First-principles data

AgCuMgSnTe4 in I-4
functional: HSE06 hybrid DFT
calculated band gap: 0.87 eV

Cu2CdGeTe2Se2 in Fmm2
functional: r2SCAN meta-GGA
calculated band gap: 0.00 eV

potassium sodium tungsten oxide (K3NaW2O8) in C2/c
functional: G0W0 with spin-orbit coupling
calculated band gap: 7.79 eV

TiGa2 in I41/amd
functional: r2SCAN meta-GGA
calculated band gap: 0.00 eV

lithium nickel iron oxide (Li5Ni2Fe5O12) in Cm
functional: r2SCAN+U
calculated band gap: 2.26 eV

Hf5Ir3 intermetallic in P6_3/mcm
functional: r2SCAN meta-GGA
calculated band gap: 0.00 eV

TbOBr in P4/nmm
functional: r2SCAN meta-GGA
remark: 4f levels left out
calculated band gap: 5.07 eV

BaO4 in C2/c
functional: HSE06 hybrid DFT
calculated band gap: 0.16 eV

ReAg24P23S24 in Cm
functional: HSE06 hybrid DFT
calculated band gap: 0.81 eV

CdZn3Se4 in I-42m
functional: HSE06 with spin-orbit coupling
calculated band gap: 2.02 eV
experiment: CdZn3Se4 (alloy, F-43m): band gap 2.46 eV (film, 15 K, photoluminescence)

AgScP2Se6 in P-31c
functional: r2SCAN+D4
calculated band gap: 1.78 eV

AlSb in F-43m
functional: HSE06+D3
calculated band gap: 1.71 eV
experiment: band gap 1.6 eV

Ti8YLa7Sb8O48 in P312
functional: r2SCANh
calculated band gap: 4.43 eV

Cd4TeSe3 in Pmm2
functional: r2SCAN+rVV10
calculated band gap: 0.82 eV

OsSi15C16 in Cm
functional: HSE06 hybrid DFT
calculated band gap: 1.88 eV

beta-BeO
functional: HSE06 hybrid DFT
calculated band gap: 9.09 eV
experiment: BeO (wurtzite, P63mc): band gap 10.6 eV